Simulation summary

Q: What does BEEF-vdW give for a neutral Co vacancy (site 1 of 2) in RuCo2CuAl4 (P4/mmm) (32-atom cell, from the pure elements)?
A: The formation energy E_f is 1.20 eV.

Task: estimate the DFT-LDA result for Sc5Ag4In(110) surface (P4/mmm) (7.2 Å film).
Answer: calculated band gap 0.00 eV

Q: What does HISS give for ZrPt6Zn5 (Cmmm)?
A: The electronic DOS in a window of about ±0.4 eV centered on the Fermi energy is 0.188 states/eV per atom.

Q: What does DFT (r2SCAN) give for TaWIr6 (P4/mmm)?
A: The electronic DOS in a window of about ±0.4 eV centered on the Fermi energy is 0.432 states/eV per atom.

Q: What does optB88-vdW give for the point defect V_Ba^{0} in BaYCu2Ge2 (P-3m1) (24-atom cell)?
A: The electronic DOS in a window of about ±0.4 eV centered on the Fermi energy is 0.473 states/eV per atom.

Task: estimate the r2SCAN+SOC result for Hf4InGaN2 (P-6m2).
Answer: electronic DOS in a window of about ±0.2 eV centered on the Fermi energy 0.286 states/eV per atom

Q: What does rev-vdW-DF2 give for ZrTiTe4 (C2/m)?
A: The average volume per atom is 28.1 Å³/atom.

Task: estimate the DFT (PBEsol) result for SrPtIn(001) surface (P2_13) (3.5 Å film).
Answer: WF 3.72 eV

Q: What does DFT-LDA give for a two-dimensional structure of CoRe2O8 (P-3m1) (1 layer)?
A: The electronic DOS in a window of about ±0.2 eV centered on the Fermi energy is 0.494 states/eV per atom, the spin polarization near E_F is -100 % and the largest local magnetic moment (spin contribution) is 2.495 μ_B.

Q: What does hybrid DFT (HSE06) give for CoPd4 (C2/m) (remark: doubtful: the cells may be in different spin or electronic states, so their differences needn't come from the stated change)?
A: The magnetic moment is 0.73 μB per atom.

Q: What does DFT (PBEsol) give for the point defect V_Si^{0} (site 5 of 9) in WCo4NiSi9 (R3m) (45-atom cell)?
A: The electronic DOS in a window of about ±0.4 eV centered on the Fermi energy is 0.322 states/eV per atom.

Task: estimate the DFT (r2SCAN) result for the point defect Mo_Co in fct CoPt (1 in 16).
Answer: electronic DOS in a window of about ±0.4 eV centered on the Fermi energy 0.784 states/eV per atom, spin polarization near E_F -59.39 %, total magnetic moment per cell 35.43 μ_B and largest local magnetic moment (spin contribution) 2.228 μ_B

Task: estimate the optB86b-vdW result for a (010) slab of AlCu (about 8 Å thick (on the ordered crystal's own axes), with Sn for the outermost Al).
Answer: WF 4.19 eV

Task: estimate the HSE12s result for Ag substituting for Pd (next to 12 Pd) in CoPd3 (P4/mmm) (1 in 24).
Answer: electronic DOS in a window of about ±0.4 eV centered on the Fermi energy 0.282 states/eV per atom, spin polarization near E_F -25.90 % and largest local magnetic moment (spin contribution) 2.595 μ_B

Task: estimate the hybrid DFT (HSE06) result for the point defect W_Ti in Hf2Nb2TiC5 (R3m) (1 in 4).
Answer: substitution energy E_sub 1.83 eV

Q: What does WC give for the (11-20) surface of YZrHCl (R3m) (7.0 Å film) (remark: doubtful: the gap is so narrow that the bands may be crossed or inverted)?
A: The calculated band gap is 0.08 eV.

Q: What does HISS give for a two-dimensional structure of NiTeS (remark: doubtful)?
A: The valence band maximum below the vacuum level is 4.47 eV.

Q: What does DFT (PBEsol) give for Sc4BiTeS2 (Pmmm) (remark: doubtful: the cell and its end members may not have kept one structure)?
A: The energy of mixing ΔE_mix (reference states: Sc4BiS3 and Sc4BiTe3, both in space group Pmmm) is 122.9 meV per atom.

Experiment gives bulk Sr2FeNbO6 (cubic double perovskite, Fm-3m) a band gap of 2.06 eV.
Q: What does hybrid DFT (HSE06) give for the (010) surface of strontium iron niobate (Sr2FeNbO6) (P2_1/c) (5.6 Å film) (remark: not the ground state)?
A: The calculated band gap is 3.08 eV.

Task: estimate the DFT (PBEsol) result for the (111) surface of cesium hexabromouranate(IV) (Cs2UBr6) (Fm-3m) (19.1 Å film) (remark: doubtful).
Answer: spin polarization near E_F 100 %

When MgGeN2 (Pna21) is measured, the band gap is 4.28 eV (film, optical transmittance).
Q: What does TASK give for orthorhombic magnesium germanium nitride?
A: The calculated widest band gap in the vicinity of the Fermi level is 4.255 eV and the calculated energy gap between occupied and unoccupied states is 4.255 eV.

Task: estimate the HSEsol result for the point defect Ru_Pt^{0} (site 3 of 3) in Ti2RuPt5 (Pbam) (32-atom cell).
Answer: electronic DOS in a window of about ±0.4 eV centered on the Fermi energy 0.401 states/eV per atom

Q: What does DFT (r2SCAN) give for Ti2WAl(110) surface (P4/mmm) (6.8 Å film)?
A: The WF is 4.65 eV.

Q: What does SevenNet-0 (machine-learned potential) give for Mn substituting for Fe in FeCo2PtNi4 (Pmmm) (1 in 4)?
A: The substitution energy E_sub is -0.13 eV.

Q: What does rev-vdW-DF2 give for La2Bi2O4I3Br (I4mm)?
A: The strong-absorption onset (α = 10 μm⁻¹) is 3.015 eV, the reflectivity R(λ = 589 nm) is 24.09 %, the index of refraction at 589 nm is 2.921, the k at 589 nm is 0.128, the index of refraction at 193 nm is 1.669 and the k at 193 nm is 1.501.

Q: What does mBEEF give for the (010) surface of Sc6Ir5Pt (Cmmm) (13.3 Å film)?
A: The electronic DOS in a window of about ±0.2 eV centered on the Fermi energy is 0.642 states/eV per atom.

Q: What does DFT (r2SCAN) give for the point defect Pd_Rh in RhTeBr (P3m1) (1 in 9)?
A: The calculated widest band gap in the vicinity of the Fermi level is 0.541 eV and the calculated energy gap between occupied and unoccupied states is 0.000 eV.

Task: estimate the SCAN+rVV10 result for Ca2BiF(001) surface (P4/nmm) (8.8 Å film).
Answer: EA 2.34 eV

Task: estimate the rVV10 result for a two-dimensional structure of cobalt bromide (CoBr2) (P-3m1) (2 layers).
Answer: largest local magnetic moment (spin contribution) 2.494 μ_B

Task: estimate the PBEsol+D3 result for a neutral Ba vacancy (14-fold site) in Ba3InSe4Cl (I4/mcm) (36-atom cell, from the pure elements) (remark: doubtful: it includes the strain energy of another functional's geometry).
Answer: formation energy E_f 7.63 eV

Q: What does SevenNet-l3i5+D3(BJ) (machine-learned potential) give for LaSeO3F (P2_1/m)?
A: The lowest Γ-point phonon frequency excluding acoustic modes (imaginary reported as negative) is 32.93 cm⁻¹.

Q: What does DFT (PBEsol) give for the (11-20) surface of In4PSb3 (R3m) (11.2 Å film)?
A: The EA is 4.09 eV.